mitrofanovite Pt3Te4 (R-3m) by r²SCAN+rVV10 => lattice parameter a 4.000 Å, unit cell dimension c 36.06 Å, mass density 10.92 g cm⁻³, average nearest-neighbor distance ⟨dNN⟩ 2.645 Å; vs expt.: a = 3.99, c = 35.4 Å (trigonal layered mitrofanovite, single crystal, hexagonal setting, synchrotron X-ray diffraction)
PbZrMg₂O₆ (No. 146), +1% biaxial strain in the (0001) plane by DFT-HSE06 => lattice parameter a 5.376 Å, unit cell dimension c 14.19 Å, mass density 6.214 g cm⁻³, average nearest-neighbor distance ⟨dNN⟩ 2.061 Å, minimum first-shell coordination distance d_min of Mg 2.060 Å, longest Mg–neighbour distance in the first coordination sphere 2.204 Å